cesium zirconium tungsten chloride Cs2ZrWCl6 (P-3m1) | MACE-MPA-0 (machine-learned potential) (remark: doubtful: it relaxed to a cell whose proportions differ from the given one's by over 8%) | volume per atom 28.8 Å^3/atom
cubic double perovskite Sr2GaSbO6 | rSCAN | theoretical min. direct gap 1.774 eV
TiRu (Pm-3m), on the lattice of VRu | GGA-PBEsol | theoretical VBM–CBM gap 0.00 eV; vs lab value: unstrained TiRu (B2, Pm-3m): band gap 0 eV (a metal, no gap)
strontium calcium iron oxide SrCaFe2O6 (P4/mmm) | PBEsol+U | theoretical VBM–CBM gap 0.00 eV
1T-PtSe2 (P-3m1) | LDA (remark: doubtful) | D(E) averaged from about 0.2 eV below to about 0.2 eV above EF 0.245 states/eV per atom | Fermi-surface average of vF 4.513 10⁵ m/s
Pb5CdTe6 (C2/m) | PET-MAD-S 1.6 (machine-learned potential) | minimum optical phonon frequency ω_min at the Γ point (imaginary modes negative) 26.44 cm^-1
scandium indium aluminum oxide ScIn2AlO6 (R3) | SevenNet-l3i5 (machine-learned potential) | bulk modulus B 169 GPa
cubic BaZrO3 (Pm-3m) | PET-MAD-S 1.6 (machine-learned potential) | minimum optical phonon frequency ω_min at the Γ point (imaginary modes negative) 106.6 cm^-1
diamond cubic Sn | GGA-PBEsol | theoretical Vickers hardness (Hv, empirical model) 3.301 GPa | vL (polycrystal) 3.556 km s⁻¹ | speed of sound (shear waves, polycrystal) 1.972 km s⁻¹ | Debye temperature from elastic constants 199.8 K; vs lab value: Debye temperature 210 K (gray); Sn (I41/amd): transverse speed of sound 1.67 km/s (298 K); Sn (bct, I41/amd): Vickers hardness 5 kgf/mm² (annealed); Sn (phase not stated): longitudinal speed of sound 3.32 km/s (bulk (plate) velocity)
HfGeSi2O8 (Immm) | RPBE | mh* (harmonic average over directions) 1.630 mₑ
cesium calcium fluoride Cs2CaF4 (I4/mmm) | LDA | volume per atom 19.5 Å^3/atom
YSc4InN6 (Cm), +1.2% shear strain between [010] and [001] | HSE | theoretical min. direct gap 1.933 eV
SrCu2O2 (I41/amd), +1% biaxial strain in the (110) plane | r²SCAN | volume per atom 14.8 Å^3/atom
Ti2Si3C5 (P3m1), +1% uniaxial strain along [0001] | GGA-PBEsol | theoretical VBM–CBM gap 1.12 eV
copper bismuth oxide CuBiO2 (P4mm) | PBE+D3 | N(EF) 0.184 states/eV per atom | Fermi-surface average of vF 5.312 10⁵ m/s
ZnGeN2 (R3m), in the ZnSiN2 lattice | GGA-PBE (remark: without LO-TO splitting) | highest Γ-point phonon frequency 830 cm^-1; vs lab value: unstrained ZnGeN2 (Pna21): highest zone-centre phonon 785.9 cm⁻¹ (single crystal, polarized micro-Raman)
yttrium aluminum nitride YAl3N4 (Cmmm), (001)-plane biaxial strain: +3%, cell clamped out of plane | GGA-PBE | minimum optical phonon frequency ω_min at the Γ point (imaginary modes negative) -75.85 cm^-1 | average high-frequency dielectric constant 7.280
barium titanium tin oxide Ba3Ti2SnO9 (Cmmm) | rigid-ion Morse (force field) | Hill shear modulus 89.31 GPa | Young's modulus (Voigt–Reuss–Hill average) 225.8 GPa
intermetallic RuCoNiAl6 (P3m1) | GGA-PBE | D(E) averaged from about 0.2 eV below to about 0.2 eV above EF 0.524 states/eV per atom
beta-GaSe (P63/mmc) | PET-OMAD-S+D3(BJ) (machine-learned potential) | Hill shear modulus 22.17 GPa | Young's modulus (Voigt–Reuss–Hill average) 55.95 GPa | ΔE relative to P-6m2 0.98 meV atom⁻¹
YScSi2O7 (C2), under biaxial strain of +2% in the (010) plane | PET-OMAD-S+D3(BJ) (machine-learned potential) | volume per atom 12.1 Å^3/atom
ordered Sn0.1Si0.4Ge0.5 (I-4m2) | PET-OMAD-S (machine-learned potential) | minimum optical phonon frequency ω_min at the Γ point (imaginary modes negative) 46.22 cm^-1
Cs3Cl2Br (Immm), ε_[100] = -1.2%, uniaxial | vdW-DF-cx | volume per atom 43.5 Å^3/atom
magnesium hafnium tin oxide Mg2HfSnO6 (P4/mmm) | GGA-PBEsol (remark: doubtful) | mh* (harmonic average over directions) 1.701 mₑ